Computed values

## majindeite (Mo3Mg2O8), substitutional Sc impurity at the Mo site, substitution level 1/6
DFT-PBEsol results
remark: doubtful: this method may have relaxed the cell to another structure than the given one
lattice constant a: 5.886 Å
lattice constant c: 10.05 Å
mean distance from the doped site to its 6 nearest neighbours: 2.071 Å
change in volume per atom: 0.676 %

## Ni3Co3IrMo (P-4m2), substitutional Pt impurity at the Ni site (next to 4 Co, 4 Ir and 4 Ni), substitution level 1/12
DFT-PBEsol results
density of states within about 0.4 eV of the Fermi level: 1.324 states/eV per atom
spin polarisation near the Fermi level: -17.07 %
net spin moment of the cell: 13.94 μB
largest spin moment on one atom: 0.972 μB

## CuAu-type InCuS2, substitutional Na impurity at the In site, substitution level 1/8
DFT-r2SCAN results
substitution energy: 0.44 eV

## Ba2CuO3 (Immm), As substituting for O (next to 2 Cu), 1 in 15
DFT-HSE06 results
remark: doubtful: the cells may differ in a second way, such as a distortion that only some of them made, so their differences needn't come from the stated change
density of states within about 0.4 eV of the Fermi level: 0.026 states/eV per atom

## GaMnB (110) (Cmmm), 11.1-Å-thick slab
DFT-PBEsol results
net magnetic moment: 0.25 μB/atom

## VHfGe (P4/nmm)
DFT (LDA) results
calculated band gap: 0.00 eV

## PdBaI4O12 (P1)
vdW-DF-cx results
calculated widest gap near the Fermi level: 1.948 eV
calculated gap between filled and empty levels: 1.948 eV
experiment: band gap = 1.97 eV (UV-vis diffuse reflectance)

## Rh5Si3 (Pbam)
DFT-PBEsol results
formation energy: -0.81 eV/atom